Ir2CeSi(101) slab in I4_1/amd, #141, top layer Ce, then Ir, Si, Ir and Ce by r²SCAN => Ce magnetic moment (topmost sites, within atomic spheres) 0.92 μ_B
alpha-quartz silica, hafnium–fluorine complex (Hf_Si–F_i) by HSE (remark: Hf_Si–F_i(+1) can rearrange into a lower defect; the host may rearrange around Hf_Si–F_i(0); Hf_Si–F_i can rearrange into a lower defect; the host may rearrange around Hf_Si–F_i(+1)) => charge-state transition level (0/+1) referenced to the VBM 0.80 eV, charge-state transition level (0/+1) under the CBM 6.98 eV
ordered CaSe0.2S0.8 in C2/m, #12, interstitial selenium by HSE => charge-state transition level (+1/+2) referenced to the VBM 0.38 eV, charge-state transition level (+1/+2) under the CBM 2.85 eV, charge-state transition level (0/+1) referenced to the VBM 0.39 eV, charge-state transition level (0/+1) under the CBM 2.85 eV
Zn2Ho(011) slab in Imma, #74, top layer HoZn, then Zn by r²SCAN => half the trace of the surface stress tensor (tensile positive) 0.9 N/m
ZnMg2O3 in Cmc2_1, #36, interstitial oxygen by HSE => charge-state transition level (0/+1) referenced to the VBM 0.53 eV, charge-state transition level (0/+1) under the CBM 3.77 eV, charge-state transition level (-2/0) referenced to the VBM 3.50 eV, charge-state transition level (-2/0) under the CBM 0.80 eV
tin disulfide in R-3m, #166, interstitial tin by r²SCAN+rVV10 with HSE06 band edges (remark: further charges may be stable) => spectral width of the emission at T = 300 K (h⁺ capture, initial q = +2) 0.35 eV
SrLi2GeS4 in I-42m, #121, fluorine at the sulfur position, growth conditions giving the lowest defect formation energy by r²SCAN with HSE06 band edges => energy of formation for net charge +1 with the electron chemical potential at the VBM -0.12 eV, energy of formation for net charge 0 with the electron chemical potential at the VBM 2.03 eV, energy of formation for net charge -1 with the electron chemical potential at the VBM 3.96 eV
CaSr2O3 in P-3m1, #164, nitrogen at the oxygen position, Wyckoff 2d, x = 1/3, y = 2/3, z = 0.85, chemical potentials most favourable to this defect by r²SCAN with HSE06 band edges => defect formation enthalpy with the Fermi energy at midgap 1.08 eV
NbTaLi2O6 in R3, #146, titanium at the niobium position by HSE => charge-state transition level (+2/+3) referenced to the VBM 1.22 eV, charge-state transition level (+2/+3) under the CBM 3.93 eV
rhombohedral aluminum fluoride(0001) slab, top layer a half-occupied layer of F, then Al by r²SCAN => occupied surface-state level above the bulk VBM 2.67 eV, half the trace of the surface stress tensor (tensile positive) -0.3 N/m
diamond-cubic Ge in Fd-3m, As on Ge's site next to P on Ge's site by HSE => complex binding energy for As_Ge⁺¹ + P_Ge⁺¹ -> (As_Ge–P_Ge)⁺² (> 0 is attractive) -0.61 eV, complex binding energy for As_Ge⁺¹ + P_Ge⁺¹ + e⁻ -> (As_Ge–P_Ge)⁺¹ (> 0 is attractive) -0.11 eV, complex binding energy for As_Ge⁺¹ + P_Ge⁺¹ + 2 e⁻ -> (As_Ge–P_Ge)⁰ (> 0 is attractive) 0.29 eV
ordered Hg0.75Cd0.25S in Pmn2_1, #31, fluorine at the sulfur position, position 2a, x/a = 0, y/b = 0.83, z/c = 0.13 by r²SCAN+rVV10 with HSE06 band edges => charge-state transition level (0/+1) referenced to the VBM 0.89 eV, charge-state transition level (0/+1) under the CBM 0.00 eV
rhombohedral lanthanum cobalt manganite by r²SCAN+U => total magnetic moment per atom 0.60 μB/atom [measured: La2CoMnO6 (P21/c): saturation moment per atom = 0.568 μB (powder, 5 K, vibrating-sample magnetometry at 5 T)]
zinc oxalate(011) slab in P2_1/c, #14, top layer O, then O and C by r²SCAN => occupied surface-state level above the bulk VBM 0.46 eV, lowest empty surface level below the bottom of the conduction band 0.30 eV, half the trace of the surface stress tensor (tensile positive) 0.3 N/m
AlAgTeS(011) slab in I2_12_12_1, #24, top layer S, then Al, from the bulk band edges by r²SCAN+rVV10 => electron affinity χ 4.37 eV
magnesium selenide(01-12) slab in R3m, #160, top layer a half-occupied layer of Mg, then Se and, on the other side, top layer a half-occupied layer of Mg, then Se and Se by r²SCAN+rVV10 => averaged surface energy E_surf 0.75 J m⁻², occupied surface-state level above the bulk VBM 0.92 eV, mean tensile surface stress τ (in-plane average) 0.1 N/m